| compound | symmetry | case | theory | remark | result | measured |
|---|---|---|---|---|---|---|
| AlCl3 | - | sheet | PET-MAD-S 1.6+D3(BJ) (machine-learned potential) | - | minimum optical phonon frequency ω_min at the Γ point (imaginary modes negative) 117.0 cm⁻¹ | - |
| tetragonal hafnium zirconium oxide HfZr3O8 | P-4m2, tetragonal | +2.4% uniaxial strain along [110] | GW (G₀W₀@PBE) | - | calculated minimum direct band gap 5.559 eV | - |
| Heusler VCo2Si | - | - | DFT-PBEsol | - | cell volume per atom 11.1 Å³/atom | - |
| MgCu3O4 | P3m1 | - | DFT (r2SCAN) | - | cell volume per atom 11.4 Å³/atom | - |
| open-framework Si (Si24) | Cmcm | - | AM05 | - | GH 47.45 GPa; E_Hill 119.2 GPa; Poisson's ratio (Voigt–Reuss–Hill average) 0.256; estimated Vickers hardness (empirical correlation) 7.165 GPa; polycrystalline P-wave velocity 8.226 km s⁻¹ | Si (Fd-3m): shear modulus 66.2 GPa, longitudinal speed of sound 8429 m/s; Si (cubic, Fd-3m): Poisson's ratio 0.28, Knoop hardness 1150 kgf/mm² (298 K); Si (diamond, Fd-3m): Young's modulus 169 GPa (298 K, in the (111) plane) |
| trigonal CdZnSSe | P3m1, trigonal | - | DFT-PBE | - | minimum optical phonon frequency ω_min at the Γ point (imaginary modes negative) 45.14 cm⁻¹ | - |
| orthorhombic tantalum niobium vanadium oxide TaNbV2O10 | Amm2, orthorhombic | - | TPSS | doubtful: it includes the strain energy of another functional's geometry | ΔEf -2.42 eV atom⁻¹ | - |
| rhombohedral LaAlO3 | - | - | DFT-PBE | doubtful: it includes the strain energy of another functional's geometry | ΔE relative to Pm-3m -4.49 meV per atom | - |
| trigonal NbMoS3Se | P3m1, trigonal | +3.6% biaxial strain in the (0001) plane | r2SCAN+rVV10 | - | near-Fermi-level density of states (DOS, window half-width ≈ 0.2 eV) 0.466 states/eV per atom | - |
| hexagonal tungsten molybdenum nitride W2Mo3N5 | P-6m2, hexagonal | +0.8% uniaxial strain along [0001] | DFT-PBE | - | mean transverse normal strain -0.235 % | - |
| PbSnSSe | Amm2 | -3% uniaxial strain along [100] | r2SCAN+rVV10 | - | me* 0.21 m_e | - |
| tetragonal SnGeSeTe | P4mm, tetragonal | +3% uniaxial strain along [100] | DFT-PBE | - | cell volume per atom 30.0 Å³/atom | - |
| AuAg3 | Cmmm | - | DFT (LDA) | - | near-Fermi-level density of states (DOS, window half-width ≈ 0.2 eV) 0.271 states/eV per atom | - |
| Sr2CuO4 | I4/mmm | -1.5% uniaxial strain along [001] | DFT (LDA) | - | E_strain 2.212 meV per atom; uniaxial normal stress (compression negative) -3.680 GPa | - |
| orthorhombic iron antimonide FeSb2 | Pnnm, orthorhombic | -2.25% biaxial strain in the (010) plane | MACE-MPA-0 (machine-learned potential) | - | E_strain 13.39 meV per atom; avg. in-plane stress (+ = tension) -4.916 GPa | - |
| rhombohedral BiFeO3 | - | +3.6% biaxial strain in the (0001) plane | DFT-PBE | - | largest single-site spin moment (m_max) 3.675 μB | unstrained BiFeO3 (R3c): ordered moment 3.75 μB (for Fe) |
| monoclinic Ta2NbSbO10 | Pm, monoclinic | - | DFT-PBE | - | minimum first-shell distance around Ta 1.873 Å; distance from Ta to its farthest first-shell neighbor 2.260 Å | - |
| orthorhombic ruthenium boride RuB2 | Pmmn, orthorhombic | -1% uniaxial strain along [001] | MACE-MPA-0 (machine-learned potential) | - | cell volume per atom 8.9 Å³/atom | unstrained RuB2 (Pmmn): volume 8.97 Å³/atom (diffraction) |
| rhombohedral zirconium hafnium nitride Zr4HfN5 | R-3m, rhombohedral | - | DFT-PBEsol | - | near-Fermi-level density of states (DOS, window half-width ≈ 0.2 eV) 0.316 states/eV per atom | - |
| rhombohedral Na2TeCl3Br3 | R3m, rhombohedral | - | DFT-PBEsol | - | calculated minimum direct band gap 2.360 eV | - |
| trigonal In2PAs | P3m1, trigonal | -1% uniaxial strain along [0001] | DFT (LDA) | - | minimum optical phonon frequency ω_min at the Γ point (imaginary modes negative) 42.50 cm⁻¹ | - |
| orthorhombic intermetallic Ir2NiRhAl8 | C222, orthorhombic | - | DFT (r2SCAN) | - | calculated E_gap 0.00 eV | - |
| rhombohedral cobalt nickel silicide Co3NiSi4 | R3, rhombohedral | at 6 GPa | DFT-PBEsol | - | cell volume per atom 10.4 Å³/atom | - |
| rhombohedral cadmium nickel selenide CdNiSe2 | R3m, rhombohedral | -0.8% biaxial strain in the (0001) plane | DFT-PBE | - | near-Fermi-level density of states (DOS, window half-width ≈ 0.2 eV) 0.836 states/eV per atom; avg. Fermi velocity vF 3.141 10⁵ m/s; spin polarization ratio near the Fermi energy -29.67 %; largest single-site spin moment (m_max) 0.634 μB; E_strain 0.983 meV per atom; avg. in-plane stress (+ = tension) -0.571 GPa | - |
| cubic intermetallic TaMnCoAl | F-43m, cubic | - | DFT-PBE | - | calculated E_gap 0.15 eV | - |
| Cr4Co2B | Fd-3m | - | DFT-PBE | - | largest single-site spin moment (m_max) 0.490 μB | - |
| Na6BiSbO8 | P2 | - | PBE0@PBE | - | calculated E_gap 3.63 eV | - |
| Be3MnAu3Cd | R3 | - | DFT (r2SCAN) | - | magnetic moment 0.00 μB/atom | - |
| monoclinic iridium tungsten titanium oxide Ir2WTiO8 | Pm, monoclinic | - | DFT-PBE | - | mass density 9.252 g/cm³; mean nearest-neighbor separation 1.957 Å; unit-cell edge length a 4.671 Å; b 3.067 Å; lattice constant c 9.325 Å; cell angle beta (conventional cell) 90.89 deg | - |
| trigonal ZrSiC2 | P3m1, trigonal | -1.6% biaxial strain in the (0001) plane | DFT-PBEsol | - | me* 0.64 m_e | - |
| SnSiO4 | P2 | -1% biaxial strain in the (001) plane | DFT-PBE | - | cell volume per atom 15.6 Å³/atom | - |
| InSbNi2O6 | R3 | -3% biaxial strain in the (0001) plane | PBE+U | - | calculated minimum direct band gap 1.304 eV | - |